Simulation summary

Crystal & Symmetry & System & Theory & Remark & Average volume per atom [Å3/atom] & expt. \\
\hline
tetragonal SrTiO3 & I4/mcm & -3% biaxial strain in the (001) plane & LDA & - & 11 & unstrained SrTiO3 (I4/mcm): volume = 11.84 Å³/atom (diffraction) \\
Cs2KCrF6 & Fm-3m & - & HSEsol & - & 18 & volume = 18.25 Å³/atom (diffraction) \\
Ga$_{2}$Al$_{2}$B$_{3}$N$_{7}$ & R3m, no. 160 & - & r2SCAN & - & 9 & - \\
TiRhPtCu & Pmmm, no. 47 & pressure: 6 GPa & PBEsol & - & 13 & - \\
Sr$_{2}$N$_{2}$S & C2/c, no. 15 & - & PBEsol & - & 20 & - \\
Ta$_{4}$Pt$_{5}$Pd & P4/mmm, no. 123 & +1.5% [100] uniaxial strain & EAM (force field) & - & 16 & - \\
Nb$_{2}$N & I4$_{1}$/amd, no. 141 & - & SevenNet-l3i5 (machine-learned potential) & doubtful: it relaxed to a cell whose proportions differ from the given one's by over 8% & 14 & - \\
Ta$_{5}$Ag$_{3}$ & C2/m, no. 12 & - & WC & - & 17 & - \\
NiPO4 & I4_1md & - & PBEsol & - & 8 & - \\
NiCo$_{6}$Ge & P$\bar{6}$m2, no. 187 & ε$_{biax}$ = -0.75% in the (0001) plane & SevenNet-l3i5 (machine-learned potential) & - & 11 & - \\
NiAgCuAl & Pmmm, no. 47 & ε$_{biax}$ = +3% in the (001) plane & PET-MAD-S 1.6 (machine-learned potential) & - & 13 & - \\
PtAg3 & P63/mmc & started as P63/mmc & HSE12+SOC & - & 19 & - \\